Relaxed structures from a DFT study of Pt on La's site in LaAlO3 (R-3c)

They can include metastable forms and reference structures, such as a clean host or a free molecule. Learned potentials proposed many of the starting structures, and made any amorphous part.

A periodic cell (Al40La39O120Pt, atomic moments summing to 0.9 μB), relaxed in r2SCAN:
200
Lattice="-2.6844 -4.6495 13.1107 8.0532 7.7492 8.7405 -13.4219 1.5498 4.3702" pbc="T T T"
O 1.556 2.414 3.069
O -2.404 -0.08 3.379
O -1.127 2.109 3.369
Pt -0.433 0.249 3.971
Al -13.408 1.543 4.403
Al -8.051 1.553 4.362
Al -2.761 1.602 4.383
O 1.13 0.823 5.221
O -4.148 0.843 5.333
O -2.765 3.192 5.322
O -9.469 0.836 5.367
O 2.568 3.13 5.398
La -5.398 3.12 5.459
La 0.028 3.173 5.469
O -6.807 0.805 5.604
O -1.513 0.869 5.727
Al -10.77 0.022 6.543
Al -5.372 -0.002 6.544
Al 0.01 -0.004 6.64
Al 2.69 4.651 6.556
O -3.905 -0.795 7.477
O -1.238 3.813 7.47
O 4.126 3.817 7.472
O -6.588 3.86 7.484
La -8.063 1.545 7.624
La 5.384 6.198 7.635
O -6.597 -0.855 7.723
O -1.206 -0.893 7.706
O -10.569 1.506 7.685
O -5.288 1.498 7.711
O 0.135 1.485 7.727
La -2.734 1.578 7.718
O -3.911 3.788 7.714
O 1.447 3.814 7.725
O 2.785 6.137 7.747
O -9.245 3.807 7.753
Al -2.683 -1.554 8.735
Al -8.057 -1.547 8.735
Al -10.749 3.098 8.671
Al -5.38 3.105 8.736
Al 0.007 3.106 8.739
O -13.539 0.166 9.585
La -10.747 0.009 9.734
O -8.127 0.062 9.745
O -2.737 0.064 9.735
O -6.843 2.412 9.735
O -1.454 2.407 9.741
O -0.083 4.716 9.734
O 5.229 4.707 9.723
O 6.589 6.993 9.671
O -4.142 -2.233 9.75
La -5.378 -0.008 9.833
La -8.054 4.648 9.815
O -5.432 4.699 9.751
La -2.681 4.665 9.832
La 2.695 4.658 9.831
O 1.256 7.047 9.758
La 0.01 0.001 9.86
O -6.821 -2.295 9.979
O -1.449 -2.291 9.968
O -9.567 2.348 10
O -4.14 2.339 9.973
O 1.237 2.382 9.997
O -1.432 7.019 9.967
O 3.951 7.07 10.036
Al -5.37 -3.099 10.923
Al -8.065 1.547 10.913
Al -2.685 1.547 10.931
Al 2.685 1.551 10.921
Al -5.368 6.198 10.918
Al -0.006 6.197 10.914
Al 5.426 6.176 10.905
O -11.955 0.719 11.782
O -6.596 0.75 11.85
O -1.221 0.765 11.851
O -3.917 5.399 11.858
O 1.44 5.383 11.857
La -2.679 -1.561 12.01
La -8.06 -1.547 12.016
La -10.696 3.131 12.042
La -5.374 3.121 12.025
La -0.004 3.104 12.027
O -5.304 7.706 12.043
La 2.626 7.734 12.006
La -2.699 7.762 12.037
O -10.651 -1.623 12.12
O -5.307 -1.61 12.101
O -9.275 0.695 12.099
O -3.905 0.676 12.1
O 1.454 0.694 12.084
O -7.981 3.043 12.086
O -2.63 3.042 12.087
O 2.775 3.049 12.094
O -1.236 5.335 12.07
O -6.604 5.357 12.09
O 4.124 5.404 12.099
O 0.087 7.69 12.084
Al -10.732 0 13.088
Al -5.369 -0.011 13.11
Al 0 -0.003 13.11
Al -2.687 4.648 13.102
Al -8.043 4.659 13.102
Al 2.678 4.655 13.106
O -2.717 -2.997 14.039
O -8.15 -3.023 14.094
O -12.195 -0.68 14.107
O -6.833 -0.672 14.119
O -1.474 -0.644 14.104
O -10.836 1.618 14.089
O -5.428 1.611 14.107
O -0.042 1.606 14.118
O -9.502 3.939 14.114
O -4.134 3.97 14.129
O 1.239 3.953 14.122
O -2.706 6.241 14.107
O 2.609 6.253 14.126
La -10.729 -3.096 14.194
La -5.29 -3.146 14.176
La -8.047 1.548 14.188
La -2.678 1.544 14.192
La 2.688 1.55 14.193
La 5.327 6.14 14.209
La -0.024 6.208 14.198
La -5.335 6.285 14.209
O -4.053 8.515 14.223
O -1.44 3.887 14.334
O 3.931 3.923 14.347
O -4.157 -0.778 14.4
O -9.511 -0.723 14.371
O -6.817 3.915 14.351
Al -8.043 -1.553 15.277
Al -2.636 -1.582 15.276
Al -13.422 -1.546 15.288
Al -5.364 3.113 15.284
Al 0.003 3.096 15.287
O -6.558 -2.399 16.177
O -11.96 -2.349 16.217
O -9.296 2.263 16.215
O -3.924 2.266 16.217
O 1.454 2.31 16.233
O -6.672 6.758 16.18
O -1.232 6.939 16.231
O -14.659 -2.403 16.416
La -10.75 -0.003 16.391
La 0.006 -0.007 16.372
La -5.382 0.056 16.367
O -6.609 2.233 16.442
La 2.67 4.648 16.394
La -8.047 4.657 16.375
La -2.684 4.654 16.364
O -3.892 6.819 16.415
O -9.268 -2.411 16.459
O -7.964 -0.082 16.485
O -2.651 -0.087 16.492
O -13.361 -0.048 16.451
O -1.236 2.226 16.451
O -5.282 4.545 16.509
O 0.06 4.589 16.462
O 5.421 4.591 16.47
Al -5.373 6.211 17.413
Al 2.682 1.549 17.467
Al -8.055 1.553 17.472
Al -2.689 1.559 17.471
O -10.79 -1.492 18.488
O 1.226 0.841 18.482
O -9.502 0.86 18.489
O -4.129 0.869 18.506
O -8.115 3.176 18.468
O -2.771 3.186 18.463
O 2.618 3.152 18.487
O -6.795 5.541 18.533
O -1.45 5.513 18.496
La -13.47 -1.613 18.58
La -5.363 3.113 18.564
La 0.006 3.1 18.564
O -12.19 0.797 18.715
O -6.816 0.835 18.732
O -1.448 0.829 18.734
O -4.143 5.546 18.74
Al -10.745 0.002 19.658
Al -5.37 0.01 19.657
Al -8.052 4.649 19.667
Al -2.685 4.67 19.651
O -6.609 3.833 20.602
O -1.243 3.815 20.587
O 4.131 3.85 20.596
O -10.675 1.506 20.814
O -5.286 1.482 20.845
La -8.062 1.556 20.763
La -2.688 1.569 20.768
O -9.29 3.793 20.817
O -3.931 3.805 20.807
O 1.45 3.795 20.826
La -5.372 6.154 20.789
Al -5.367 3.091 21.846
Al 0.017 3.111 21.851
O -5.427 4.711 22.841
O -6.811 2.396 22.855
La -8.051 4.642 22.962
O -9.502 2.345 23.068

A periodic cell (Al16La15O48Pt, charge -3), relaxed in r2SCAN with forces of up to 0.14 eV/Å left:
80
Lattice="-5.3688 3.0997 8.7405 -5.3688 -3.0997 -8.7405 0 -6.1993 8.7405" pbc="T T T"
Al -5.358 -3.103 -8.696
Pt -5.494 -3.002 -5.414
Al -5.365 -6.163 -4.37
Al -8.029 -1.565 -4.366
Al -2.696 -1.568 -4.371
O -5.289 -4.66 -3.248
O -4.022 -2.145 -3.151
O -6.858 -2.325 -3.075
Al -5.358 -3.103 -2.205
O -3.919 -3.854 -1.157
La -5.358 -6.193 -1.106
O -6.606 -4.044 -1.052
La -2.663 -1.572 -1.082
La -8.057 -1.546 -1.053
O -5.437 -1.631 -0.979
Al -5.346 -0.002 0.002
O -5.282 -7.621 0.921
O -2.606 -3.061 1.014
O -7.963 -3.042 1.027
O -1.489 -0.682 0.983
O -4.14 -5.243 1.108
La -5.368 -3.098 1.104
O -9.409 -0.84 1.081
O -6.781 -0.612 1.091
O -6.821 -5.464 1.21
O -4.123 -0.843 1.189
Al -5.357 -6.227 2.206
Al -8.079 -1.526 2.209
Al -2.657 -1.544 2.204
O -3.85 -6.826 3.197
O -1.307 -2.395 3.202
O -6.61 -2.301 3.19
O -6.636 -7.093 3.291
La -8.037 -4.661 3.289
La -2.667 -4.635 3.297
O -9.272 -2.524 3.291
O -3.942 -2.516 3.28
La -5.381 -0.007 3.28
O -5.465 -4.72 3.396
O -7.984 -0.057 3.37
O -2.909 -0.067 3.37
Al -5.366 -3.102 4.394
La -5.365 -6.301 5.413
O -7.958 -6.116 5.372
O -2.572 -6.138 5.384
La -8.124 -1.495 5.416
O -5.252 -1.48 5.371
La -2.595 -1.498 5.406
O -6.819 -3.659 5.486
O -1.441 -3.718 5.482
O -4.115 0.965 5.468
O -9.484 -3.921 5.553
O -4.133 -3.938 5.577
O -6.773 0.734 5.565
Al -2.683 -4.661 6.576
Al -8.037 -4.642 6.567
Al -5.346 -0.013 6.56
O -6.582 -5.387 7.544
O -3.898 -0.743 7.541
O -9.292 -5.591 7.635
O -1.224 -5.397 7.552
O -3.908 -5.619 7.66
La -5.352 -3.107 7.657
O -6.596 -0.962 7.66
O -5.426 1.472 7.733
O -8.139 -3.189 7.778
O -2.765 -3.189 7.779
Al -8.044 -1.57 8.758
Al -2.689 -1.557 8.754
O -5.25 -4.583 9.745
O -4.15 -2.116 9.832
La -8.13 -4.704 9.91
La -2.594 -4.704 9.915
O -6.822 -2.39 9.948
La -5.37 0.099 9.903
Al -5.359 -3.095 10.927
O -3.909 -3.811 11.929
O -6.579 -4.034 12.041
O -5.435 -1.617 12.128
La -5.361 -3.099 14.217

A periodic cell (Al40La39O120Pt, charge -3), relaxed in r2SCAN:
200
Lattice="-2.6844 -4.6495 13.1107 8.0532 7.7492 8.7405 -13.4219 1.5498 4.3702" pbc="T T T"
O 1.476 2.505 3.25
O -2.927 -0.024 3.287
Pt -0.065 0.055 3.274
O -1.323 2.28 3.271
Al -8.056 1.537 4.367
Al -2.662 1.526 4.359
La -2.59 -1.513 5.386
La 0 2.984 5.387
O -7.886 3.093 5.447
O -2.559 3.118 5.441
O 2.844 3.106 5.433
O -6.789 0.632 5.47
O -9.451 0.886 5.451
O -4.119 0.923 5.457
La -5.351 3.08 5.456
O -1.484 0.713 5.601
O 1.357 0.921 5.587
Al -5.354 -0.015 6.545
Al 0.006 -0.013 6.522
Al -2.677 4.638 6.546
Al 2.677 4.627 6.543
Al -10.76 0.006 6.561
O -6.614 -0.943 7.64
O -9.295 -0.692 7.611
O -3.937 -0.658 7.628
La -8.076 1.536 7.641
La -2.674 1.538 7.641
O -6.615 3.994 7.627
O -1.251 3.983 7.621
O 4.115 3.974 7.612
La 5.379 6.181 7.645
O -1.253 -0.924 7.665
O -10.71 1.524 7.664
O -5.511 1.525 7.666
O -0.135 1.517 7.694
O -9.289 3.737 7.66
O -3.939 3.723 7.653
O 1.439 3.709 7.652
O 2.534 6.171 7.654
Al -2.68 -1.557 8.724
Al -10.758 3.068 8.727
Al -5.367 3.089 8.739
Al 0.009 3.086 8.73
O 6.567 7.034 9.695
O -1.424 -2.46 9.838
O -4.114 -2.18 9.819
La -10.812 0.042 9.766
O -7.885 0.008 9.801
La -5.363 -0.002 9.824
O -2.532 0.012 9.808
La 0.003 -0.017 9.811
O -6.785 2.468 9.836
O -1.427 2.476 9.838
La -8.067 4.627 9.821
La -2.687 4.64 9.829
O 0.16 4.649 9.806
La 2.705 4.643 9.831
O -5.216 4.654 9.812
O -1.421 6.825 9.832
O 3.929 6.83 9.842
O 1.256 7.113 9.819
O -13.293 -0.083 9.929
O -9.448 2.214 9.862
O -4.114 2.199 9.86
O 1.256 2.186 9.864
Al -8.049 1.536 10.922
Al -2.682 1.542 10.925
Al -5.365 6.187 10.926
Al 0.002 6.184 10.914
Al 5.397 6.199 10.925
O -3.936 -3.775 11.962
O -10.891 -1.586 12.045
La -8.045 -1.563 12.015
O -5.514 -1.577 12.036
La -2.682 -1.568 12.01
O -0.156 -1.572 12.027
O -9.303 0.61 12.014
O -3.94 0.619 12.009
O 1.436 0.603 12.018
O -11.999 0.874 12.028
O -6.618 0.881 11.99
O -1.249 0.895 11.996
La -10.736 3.081 12.011
O -8.182 3.069 12.05
La -5.365 3.104 12.028
O -2.836 3.074 12.042
La 0.005 3.087 12.013
O 2.527 3.069 12.041
O -6.622 5.267 12.016
O -1.255 5.257 12.009
O 4.088 5.261 11.995
O -3.931 5.533 11.985
O 1.422 5.533 11.994
O -5.501 7.728 12
La -2.69 7.741 12.022
O -0.148 7.723 12.019
La 2.68 7.735 12.012
Al -10.733 -0.018 13.103
Al -5.367 -0.014 13.107
Al 0.004 -0.024 13.107
Al -8.046 4.64 13.111
Al -2.691 4.641 13.112
Al 2.692 4.646 13.108
Al -5.367 9.286 13.133
O -2.562 -3.01 14.054
O -4.023 8.372 14.096
O -7.884 -3.097 14.177
O -9.476 -0.919 14.212
O -4.109 -0.873 14.216
O -12.155 -0.646 14.217
O -6.799 -0.62 14.203
O -1.426 -0.618 14.199
O -10.576 1.544 14.188
La -8.05 1.544 14.208
La -2.684 1.523 14.206
La 2.694 1.54 14.194
O -5.22 1.569 14.167
O 0.168 1.555 14.174
O -6.8 3.743 14.231
O -1.423 3.733 14.217
O 3.941 3.729 14.215
O -9.481 4.009 14.206
O -4.116 4.027 14.201
O 1.258 4.025 14.201
O -7.935 6.19 14.169
O -2.52 6.191 14.184
La -0.012 6.201 14.203
O 2.857 6.201 14.176
La -5.277 -3.158 14.266
La -5.372 6.284 14.261
Al -13.421 -1.563 15.301
Al -8.045 -1.566 15.287
Al -2.681 -1.588 15.294
Al -10.733 3.084 15.297
Al -5.361 3.097 15.291
Al 0.011 3.09 15.291
O -14.687 -2.481 16.355
O -9.32 -2.483 16.376
O -11.996 -2.217 16.374
O -6.644 -2.209 16.376
La -10.747 -0.027 16.395
O -8.211 -0.025 16.402
La -5.348 -0.033 16.385
O -2.818 -0.014 16.394
La 0.01 -0.017 16.381
O -6.62 2.161 16.385
O -1.239 2.162 16.385
O -9.306 2.436 16.37
O -3.926 2.428 16.356
O 1.445 2.444 16.355
O -5.493 4.604 16.42
La -2.679 4.635 16.384
O -0.14 4.615 16.413
La 2.705 4.648 16.371
O 5.223 4.624 16.402
La -8.032 4.663 16.384
O -3.907 6.764 16.383
O -6.704 6.941 16.362
Al -8.051 1.537 17.475
Al -2.675 1.526 17.477
Al 2.691 1.541 17.47
Al -5.365 6.219 17.468
Al -0.001 6.189 17.48
O -2.515 3.097 18.549
O 2.835 3.106 18.534
La -13.505 -1.62 18.638
O -12.17 0.623 18.587
O -6.807 0.641 18.594
O -1.436 0.626 18.59
O -9.486 0.91 18.564
O -4.119 0.927 18.565
O 1.252 0.915 18.553
O -7.904 3.092 18.558
La -5.369 3.107 18.56
La 0.01 3.089 18.568
O -4.101 5.275 18.582
O 1.257 5.293 18.593
O -6.786 5.529 18.578
O -1.426 5.576 18.574
Al -10.739 -0.017 19.658
Al -8.046 4.642 19.662
Al -2.676 4.647 19.657
Al 2.687 4.636 19.667
La -2.676 1.518 20.737
O -3.93 3.702 20.749
O 1.43 3.703 20.74
O -6.618 3.98 20.739
O -1.245 3.992 20.733
La -5.368 6.197 20.746
O -10.873 1.535 20.761
La -8.048 1.536 20.754
O -5.515 1.521 20.769
O -9.299 3.715 20.754
Al -5.361 3.083 21.842
Al 0.014 3.093 21.846
O -6.792 2.452 22.926
O -5.205 4.64 22.925
La -2.684 4.635 22.935
O -9.481 2.185 22.95
La -8.047 4.638 22.956

A periodic cell (Al16La15O48Pt, charge -2, atomic moments summing to 1 μB), relaxed in r2SCAN with forces of up to 0.12 eV/Å left:
80
Lattice="-5.3688 3.0997 8.7405 -5.3688 -3.0997 -8.7405 0 -6.1993 8.7405" pbc="T T T"
Al -5.379 -3.091 -8.701
Pt -5.161 -3.487 -5.44
Al -8.01 -1.564 -4.377
Al -2.706 -1.55 -4.357
O -5.285 -4.583 -3.343
O -6.829 -2.313 -3.114
O -4.044 -2.107 -3.149
Al -5.361 -3.079 -2.2
O -3.933 -3.856 -1.164
La -5.368 -6.193 -1.081
O -6.617 -4.05 -1.106
La -2.672 -1.562 -1.081
La -8.047 -1.539 -1.082
O -5.463 -1.631 -0.962
Al -8.053 -4.646 0.004
O -5.316 -7.635 0.952
O -2.611 -3.052 1.026
O -7.947 -3.007 0.98
O -1.513 -0.644 0.979
O -4.114 -5.271 1.103
La -5.358 -3.109 1.102
O -6.824 -0.571 1.095
O -6.789 -5.432 1.175
O -9.483 -0.816 1.18
O -4.153 -0.837 1.207
Al -5.37 -6.24 2.215
Al -8.05 -1.557 2.203
Al -2.666 -1.524 2.193
O -3.896 -6.853 3.219
O -6.572 -2.26 3.168
O -1.256 -2.299 3.192
O -6.686 -7.007 3.291
La -8.008 -4.714 3.289
La -2.68 -4.645 3.295
O -9.203 -2.649 3.293
O -3.902 -2.489 3.312
La -5.367 0.006 3.282
O -5.428 -4.688 3.368
O -8.087 -0.059 3.386
O -2.849 -0.045 3.355
Al -10.724 -3.103 4.379
Al -5.361 -3.092 4.387
La -5.369 -6.262 5.427
O -8 -6.13 5.407
O -2.562 -6.115 5.372
La -8.101 -1.519 5.437
O -5.28 -1.486 5.381
La -2.626 -1.493 5.423
O -6.835 -3.681 5.45
O -1.455 -3.666 5.476
O -4.104 0.927 5.472
O -9.525 -3.919 5.603
O -4.145 -3.933 5.585
O -6.779 0.742 5.558
Al -8.047 -4.642 6.576
Al -2.683 -4.647 6.572
Al -5.353 -0.012 6.566
O -6.578 -5.381 7.534
O -1.211 -5.378 7.533
O -3.919 -0.751 7.556
O -9.279 -5.587 7.69
O -3.904 -5.623 7.663
La -5.355 -3.107 7.66
O -6.611 -0.937 7.662
O -5.417 1.483 7.741
O -8.12 -3.174 7.762
O -2.771 -3.189 7.785
Al -5.361 -6.194 8.747
Al -8.042 -1.564 8.755
O -5.254 -4.572 9.739
La -8.126 -4.673 9.899
La -2.628 -4.677 9.9
O -6.806 -2.371 9.94
O -4.124 -2.117 9.864
La -5.364 0.058 9.884
Al -5.372 -3.096 10.934
O -6.622 -4.055 12.013
O -3.955 -3.831 11.952
O -5.488 -1.628 12.148
La -5.356 -3.114 14.215

A periodic cell (Al40La39O120Pt, charge -2, atomic moments summing to 1 μB), relaxed in r2SCAN:
200
Lattice="-2.6844 -4.6495 13.1107 8.0532 7.7492 8.7405 -13.4219 1.5498 4.3702" pbc="T T T"
O -2.9 -0.01 3.278
O -1.335 2.31 3.273
O 1.458 2.497 3.271
Al -8.055 1.541 4.373
Al -2.642 1.528 4.351
La -2.615 -1.508 5.408
La -0.007 3.012 5.399
O -7.874 3.103 5.438
La -5.342 3.08 5.449
O 2.873 3.112 5.435
O -6.79 0.635 5.481
O -9.47 0.927 5.475
O -4.108 0.912 5.458
O -2.559 3.111 5.455
O -1.454 0.698 5.564
O 1.338 0.954 5.587
Al -5.349 -0.015 6.55
Al 0.013 0.001 6.534
Al 2.686 4.63 6.549
Al -2.675 4.636 6.552
O -1.243 -0.941 7.65
O -3.924 -0.656 7.624
O -9.27 -0.645 7.615
La -8.042 1.544 7.644
La -2.67 1.542 7.634
O -9.302 3.704 7.64
O 1.444 3.701 7.647
O -6.62 3.987 7.632
O -1.249 3.982 7.629
O 4.124 3.988 7.628
La 5.385 6.186 7.648
O -6.599 -0.942 7.651
Pt -13.207 1.157 7.656
O -10.878 1.528 7.67
O -5.509 1.528 7.666
O -0.147 1.513 7.705
O -3.94 3.727 7.654
O 2.532 6.171 7.662
Al -2.676 -1.557 8.728
Al -10.76 3.084 8.742
Al -5.36 3.092 8.742
Al 0.012 3.087 8.735
Al 8.047 7.742 8.757
O 6.559 7.073 9.705
O -1.424 -2.458 9.849
O -4.116 -2.171 9.818
La -10.769 0.018 9.798
O -7.881 0.003 9.811
La -5.357 -0.003 9.828
O -2.52 0.015 9.802
La 0.009 -0.015 9.82
O -9.454 2.19 9.836
O -6.781 2.464 9.837
La -8.053 4.633 9.827
La -2.68 4.639 9.834
La 2.704 4.64 9.833
O -5.214 4.656 9.813
O 0.172 4.657 9.801
O 1.248 7.128 9.824
O -13.263 -0.036 9.868
O -4.105 2.2 9.855
O 1.263 2.189 9.862
O -1.419 2.481 9.851
O -1.431 6.829 9.857
O 3.919 6.819 9.855
Al -8.046 1.535 10.921
Al -2.677 1.542 10.925
Al -5.36 6.188 10.926
Al 0.008 6.185 10.921
Al 5.393 6.216 10.919
O -3.922 -3.765 11.955
O -10.883 -1.585 12.042
La -8.038 -1.563 12.02
O -5.514 -1.577 12.039
La -2.679 -1.567 12.021
O -0.147 -1.576 12.032
O -9.304 0.611 12.01
O -3.939 0.615 11.998
O 1.439 0.608 12.02
O -11.993 0.872 12.018
O -6.619 0.885 11.997
O -1.249 0.886 12.001
La -10.732 3.081 12.013
O -8.191 3.075 12.035
La -5.359 3.096 12.025
La 0.012 3.081 12.016
O 2.543 3.074 12.038
O -1.236 5.237 12.008
O -6.613 5.266 12.023
O 4.136 5.256 12.022
O -3.921 5.533 11.985
O 1.446 5.539 11.988
O -5.494 7.725 12.016
La -2.684 7.742 12.019
O -0.154 7.714 12.044
La 2.694 7.743 12.017
O -2.837 3.068 12.052
Al -10.73 -0.017 13.106
Al -5.361 -0.011 13.107
Al 0.008 -0.025 13.11
Al -8.042 4.639 13.114
Al -2.677 4.638 13.112
Al 2.703 4.644 13.11
O -2.561 -3.04 14.095
O -7.881 -3.095 14.177
O -9.471 -0.913 14.214
O -4.096 -0.872 14.206
O -12.155 -0.644 14.213
O -6.789 -0.622 14.21
O -1.415 -0.638 14.203
O -10.573 1.547 14.186
La -8.044 1.539 14.205
La -2.678 1.51 14.207
La 2.695 1.535 14.2
O -5.205 1.57 14.165
O 0.164 1.551 14.179
O -6.795 3.732 14.22
O -1.422 3.732 14.226
O 3.935 3.724 14.227
O -9.473 4.01 14.207
O -4.111 4.039 14.212
O 1.26 4.02 14.193
O -7.9 6.188 14.199
La -5.363 6.242 14.236
O -2.492 6.21 14.156
La 0.009 6.194 14.201
O 2.853 6.199 14.183
O -4.068 8.376 14.161
La -5.29 -3.134 14.261
Al -13.418 -1.563 15.303
Al -8.045 -1.565 15.291
Al -2.685 -1.6 15.309
Al -10.73 3.084 15.295
Al -5.364 3.092 15.293
Al 0.018 3.088 15.291
Al -2.679 7.726 15.298
O -14.672 -2.487 16.378
O -9.32 -2.492 16.373
O -11.99 -2.219 16.369
O -6.651 -2.21 16.384
La -10.741 -0.026 16.396
O -8.215 -0.026 16.407
La -5.34 -0.042 16.384
O -2.809 -0.002 16.39
La 0.003 -0.017 16.385
O -6.622 2.154 16.377
O -1.234 2.17 16.395
O -9.302 2.439 16.369
O -3.932 2.434 16.366
O 1.452 2.439 16.351
La -8.05 4.639 16.387
O -5.543 4.613 16.418
La -2.649 4.594 16.386
O -0.126 4.625 16.409
La 2.706 4.644 16.378
O 5.225 4.619 16.411
O -3.837 6.654 16.388
O -6.613 7.101 16.363
Al -8.046 1.535 17.476
Al -2.672 1.525 17.482
Al 2.694 1.54 17.476
Al -5.346 6.182 17.478
Al 0.009 6.194 17.481
O -7.891 3.103 18.548
O 2.839 3.111 18.534
La -13.492 -1.592 18.624
O -12.16 0.628 18.589
O -6.798 0.646 18.594
O -1.429 0.625 18.593
O -9.477 0.92 18.576
O -4.111 0.915 18.567
O 1.255 0.924 18.563
La -5.367 3.085 18.567
O -2.518 3.094 18.555
La 0.017 3.088 18.576
O -4.129 5.261 18.616
O 1.251 5.29 18.603
O -6.804 5.572 18.558
O -1.436 5.576 18.561
Al -10.736 -0.019 19.661
Al -8.043 4.645 19.66
Al -2.676 4.638 19.664
Al 2.692 4.639 19.666
La -2.673 1.518 20.748
O -6.601 3.989 20.722
O -1.231 3.995 20.726
O -10.88 1.522 20.777
La -8.044 1.533 20.754
O -5.509 1.523 20.773
O -9.289 3.703 20.757
O -3.913 3.695 20.77
O 1.444 3.698 20.751
La -5.361 6.193 20.756
Al -5.358 3.085 21.846
Al 0.015 3.092 21.85
O -6.796 2.462 22.925
O -5.21 4.649 22.92
La -2.681 4.639 22.94
O -9.481 2.189 22.963
La -8.047 4.64 22.953

A periodic cell (Al16La15O48Pt, charge -1, atomic moments summing to 1.9 μB), relaxed in r2SCAN with forces of up to 0.14 eV/Å left:
80
Lattice="-5.3688 3.0997 8.7405 -5.3688 -3.0997 -8.7405 0 -6.1993 8.7405" pbc="T T T"
Pt -5.006 -3.725 -5.447
Al -8.009 -1.562 -4.379
O -5.293 -4.566 -3.368
O -4.049 -2.115 -3.159
O -6.825 -2.313 -3.123
Al -5.364 -3.07 -2.198
O -3.938 -3.858 -1.167
La -5.375 -6.198 -1.059
O -6.619 -4.048 -1.107
La -2.676 -1.551 -1.084
La -8.042 -1.539 -1.105
O -5.462 -1.628 -0.961
Al -5.387 -9.284 0.037
Al -8.052 -4.647 0.005
O -5.317 -7.637 0.959
O -2.605 -3.051 1.032
O -7.959 -3.008 0.992
O -1.505 -0.645 0.99
O -4.112 -5.278 1.102
La -5.342 -3.118 1.098
O -6.819 -0.565 1.093
O -6.796 -5.427 1.186
O -9.497 -0.796 1.209
O -4.152 -0.836 1.205
Al -5.372 -6.238 2.217
Al -7.992 -1.549 2.163
Al -2.67 -1.517 2.192
O -3.903 -6.854 3.22
O -6.59 -2.259 3.178
O -1.238 -2.259 3.201
O -6.68 -7.017 3.291
La -8.009 -4.714 3.289
La -2.704 -4.658 3.288
O -9.275 -2.522 3.293
O -3.903 -2.485 3.312
La -5.344 0.019 3.287
O -5.442 -4.685 3.366
O -8.141 -0.056 3.377
O -2.838 -0.04 3.353
Al -2.712 -7.741 4.385
Al -5.36 -3.092 4.386
Al -0.023 -3.149 4.417
La -5.37 -6.255 5.432
O -8 -6.124 5.398
O -2.565 -6.115 5.374
O -6.837 -3.687 5.445
O -5.288 -1.486 5.386
La -2.655 -1.488 5.434
O -1.465 -3.669 5.479
La -8.044 -1.521 5.5
O -6.783 0.738 5.55
O -4.101 0.924 5.472
O -9.518 -3.907 5.592
O -4.145 -3.932 5.582
Al -8.048 -4.644 6.575
Al -2.687 -4.648 6.574
Al -5.353 -0.007 6.563
O -6.582 -5.379 7.537
O -1.216 -5.377 7.534
O -3.926 -0.747 7.565
O -9.279 -5.585 7.694
O -3.909 -5.616 7.663
La -5.348 -3.123 7.658
O -6.614 -0.931 7.663
O -5.414 1.485 7.744
O -8.119 -3.167 7.753
O -2.772 -3.184 7.782
Al -5.359 -6.191 8.746
Al -8.047 -1.561 8.757
O -5.253 -4.571 9.742
La -5.388 0.011 9.822
La -2.632 -4.673 9.893
La -8.114 -4.646 9.889
O -6.801 -2.364 9.935
O -4.12 -2.119 9.868
Al -5.372 -3.098 10.934
O -6.624 -4.054 12.015
O -3.951 -3.82 11.954
O -5.481 -1.613 12.137
La -5.358 -3.127 14.224

A periodic cell (Al16La15O48Pt, charge +3), relaxed in HSE06:
80
Lattice="-5.3688 3.0997 8.7405 -5.3688 -3.0997 -8.7405 0 -6.1993 8.7405" pbc="T T T"
O -4.209 -2.532 -5.582
Pt -6.232 -3.003 -5.49
Al -2.641 -1.492 -4.197
O -6.542 -2.459 -3.556
O -5.028 -4.719 -3.143
O -3.868 -2.171 -2.995
Al -5.278 -3.135 -2.196
O -6.732 -3.97 -1.256
La -5.364 -6.192 -1.135
La -8.056 -1.568 -1.082
O -5.603 -1.57 -1.061
La -2.67 -1.565 -1.037
O -4.033 -3.775 -0.874
Al -8.028 -4.654 -0.017
Al -5.368 -0.001 0.019
O -5.12 -7.622 0.881
O -9.293 -0.941 0.919
O -6.667 -5.498 1.002
O -7.784 -3.136 1.039
O -3.993 -0.906 1.029
La -5.332 -3.156 1.075
O -2.364 -3.074 1.132
O -3.916 -5.324 1.316
O -6.734 -0.589 1.313
O -1.234 -0.517 1.333
Al -5.372 -6.238 2.087
Al -8.03 -1.701 2.067
Al -2.704 -1.61 2.162
O -6.688 -7.254 3.089
O -9.26 -2.47 3.192
O -3.958 -2.503 3.198
La -8.04 -4.633 3.283
La -2.632 -4.629 3.291
La -5.338 0.004 3.273
O -2.818 -0.037 3.317
O -4.117 -7.281 3.367
O -5.51 -4.81 3.352
O -6.689 -2.164 3.353
O -1.172 -1.955 3.39
Al -5.334 -3.116 4.396
Al -10.643 -3.01 4.379
O -9.359 -4.037 5.35
O -6.7 0.582 5.266
O -7.775 -6.207 5.422
O -2.502 -6.122 5.373
O -4.006 -3.97 5.41
La -5.342 -6.203 5.545
O -1.327 -3.715 5.5
La -8.023 -1.618 5.521
La -2.68 -1.597 5.535
O -5.129 -1.546 5.45
O -6.684 -3.758 5.551
O -3.976 0.894 5.582
Al -8.025 -4.665 6.546
Al -2.674 -4.643 6.54
Al -5.359 -0.021 6.563
O -9.374 -5.589 7.493
O -6.724 -0.901 7.541
O -4.012 -5.559 7.571
La -5.371 -3.088 7.65
O -1.348 -5.368 7.685
O -6.696 -5.33 7.729
O -8.242 -3.115 7.651
O -2.844 -3.118 7.662
O -4.032 -0.69 7.743
O -5.6 1.529 7.669
Al -10.671 -6.172 8.752
Al -8.007 -1.567 8.77
La -2.7 -4.595 9.7
O -6.66 -2.453 9.732
La -8.07 -4.652 9.756
O -5.132 -4.656 9.839
La -5.293 0.003 9.834
O -3.966 -2.225 9.944
Al -5.36 -3.103 10.905
O -6.846 -4.124 11.886
O -5.591 -1.511 11.996
O -4.064 -3.765 12.139
Al -2.757 -4.575 13.16
La -5.345 -3.032 14.245
